At the rev-vdW-DF2 level, BiSb$_{5}$Se$_{2}$Te$_{7}$ (Cm, #8) (remark: doubtful: the gap is so narrow that the bands may be crossed or inverted) shows a calculated electronic band gap of 0.1 eV.
At the PBE level, a neutral O vacancy defect (4-fold site) in hexagonal lanthanum oxide (30 atoms/cell) shows a calculated widest band gap in the vicinity of the Fermi level of 3.023 eV and a calculated occupied-unoccupied gap of 0.529 eV. Experiment gives undoped La2O3 (P-3m1) a band gap of 5.5 eV (optical edge).
According to MACE-MPA-0 (machine-learned potential), the (110) face of Fe$_{2}$CoAu intermetallic (Pmmm, #47) (8.5 Å thick) has a surface energy of 1.4 J/m².
According to LDA, a sheet of r-BN (R3m) (2 layers) (remark: doubtful) has an IP of 6.1 eV.
According to PBEsol, scandium niobate (ScNbO$_{4}$) (Cmmm, #65) has a volume per atom of 12 A^3/atom.
At the PBE level, Lu3ScS4 (Pm-3m) shows a longitudinal sound velocity v$_{l}$ (polycrystalline) of 4.622 km/s, a polycrystalline transverse sound velocity of 2.454 km/s and a Debye temperature derived from elastic moduli of 305.2 K.
At the MACE-MPA-0+D3(BJ) (machine-learned potential) level, a sheet of 1T-HfSe2 (P-3m1) (1 layer) shows a cleaving energy of 0.4 J/m².
According to PBE, ScTaC$_{2}$ (scandium tantalum carbide) (R$\bar{3}$m, #166) has an electronic density of states near the Fermi level (within about 0.2 eV) of 0.141 states/eV per atom.
According to PBEsol, ordered Sn$_{0.125}$Si$_{0.875}$ (Pm, #6) has an electronic density of states near the Fermi level (within about 0.4 eV) of 0.067 states/eV per atom.
According to MACE-MPA-0 (machine-learned potential), BiNaSO (I4$_{1}$md, #109) (remark: doubtful: the cell and its end members may not have kept one structure) has a ΔE$_{mix}$ vs. I41/amd NaBiS$_{2}$ and I41/amd NaBiO$_{2}$ of 108.3 meV/atom.
At the PBE level, a Hf atom occupying a Zr lattice site in ZrWC$_{2}$ (zirconium tungsten carbide) (P$\bar{6}$m2, #187) (dopant: Hf, 11.1%) shows an electronic density of states near the Fermi level (within about 0.4 eV) of 0.569 states/eV per atom.
At the PBEsol level, the (100) face of Cs$_{2}$NF (Imm2, #44) (5.6 Å thick) shows a surface energy of -1.1 J/m².
At the r2SCAN level, the (110) surface of Ni3Sn4 (C2/m) (11.4 Å film) shows a nearest-neighbor distance averaged over all atoms of 2.544 Å, a height difference between the highest and lowest nuclei in the film of 10.77 Å and a minimum interatomic distance of 2.517 Å.
According to PBEsol, the (10$\bar{1}$0) face of hexagonal lanthanum chloride (13.2 Å thick) has an IP of 7.7 eV.
At the PET-OMAD-S+D3(BJ) (machine-learned potential) level, molybdenum trioxide (MoO$_{3}$) (Ama2, #40) shows a volume per atom of 15 A^3/atom. In experiments on MoO3 (Pnma), the volume is 12.68 Å³/atom (diffraction).
According to PBEsol, the (11-20) facet of K4ZnCSe (R3m, no. 160) (13.8 Å thin film) (remark: doubtful) has an E$_{vac}$ − E$_{F}$ of 1.6 eV.